Calculated properties

Q: What does EAM (force field) give for AlMo₆Ti (Pm3̄, No. 200) (uniaxial strain ∥ [111]: -1.5%)?
A: The V/N is 16.3 Å^3/atom.

Q: What does PET-OMat-S (machine-learned potential) give for B-Ta2O5 (C2/c) (at 6 GPa)?
A: The V/N is 11.8 Å^3/atom.
In the lab, Ta2O5 (Pmmm) at ambient pressure shows a volume of 12.73 Å³/atom (diffraction).

Q: What does PBE give for AsGa₃NP (P3m1, No. 156) (biaxially strained by +1.2% in the (112̄0) plane)?
A: The V/N is 18.9 Å^3/atom.

Task: estimate the PBEsol result for PbWO5 (Pm).
Answer: V/N 13.8 Å^3/atom

Q: What does PBEsol give for Fe₂LaO₆Sb (R32, No. 155)?
A: The V/N is 11.0 Å^3/atom.

Task: estimate the LDA result for ordered Ge₁.₅Si₁.₅P₄ (Pm, No. 6).
Answer: V/N 20.7 Å^3/atom

Task: estimate the PBE+D3(BJ) result for Mo₂TaTe₈W (Pm, No. 6).
Answer: V/N 24.3 Å^3/atom

Task: estimate the CHGNet 0.3.0 (machine-learned potential) result for LaCo5 (Cccm) (-1.2% uniaxial strain along [010]).
Answer: V/N 14.5 Å^3/atom
Experimentally, unstrained LaCo5 (P6/mmm) has a volume of 14.96 Å³/atom (diffraction).

Task: estimate the GFN1-xTB (tight binding) result for AlGaInP₃ (P3m1, No. 156) (biaxially strained by -1% in the (0001) plane).
Answer: V/N 22.9 Å^3/atom

Q: What does r2SCAN give for AgCl₂K (P3̄m1, No. 164)?
A: The V/N is 25.5 Å^3/atom.

Q: What does rev-vdW-DF2 give for Mo₂Se₂Te₆WZr (Pm, No. 6)?
A: The V/N is 25.2 Å^3/atom.

Q: What does PBE give for rutile-type O₂W (biaxially strained by -1.2% in the (001) plane)?
A: The V/N is 11.0 Å^3/atom.
As measured, unstrained O2W (P21/c) has a volume of 11.09 Å³/atom (diffraction).